DFT results

As measured, Co2MnGa (Fm-3m) has a highest zone-centre phonon of 260 cm⁻¹ (film, room-temperature infrared reflectance and transmittance). We ran DFT-PBEsol on Heusler Co2MnGa [Fm-3m] (+3% uniaxial strain along [111]) (remark: without LO-TO splitting) and found that its top zone-centre optical mode is 272 cm^-1.
When Ba₂Mg₂SeS₃ [Pmm2, #25] (+2% [001] uniaxial strain) is calculated with DFT-r2SCAN (remark: without LO-TO splitting), the top zone-centre optical mode is 340 cm^-1.
When Y₃ScO [Pm3̄m, #221] is calculated with MACE-MPA-0 (machine-learned potential) (remark: without LO-TO splitting), the top zone-centre optical mode is 299 cm^-1.
We ran PET-OMat-S (machine-learned potential) on CoPdAg₂In [P3m1, #156] (remark: without LO-TO splitting) and found that its top zone-centre optical mode is 198 cm^-1.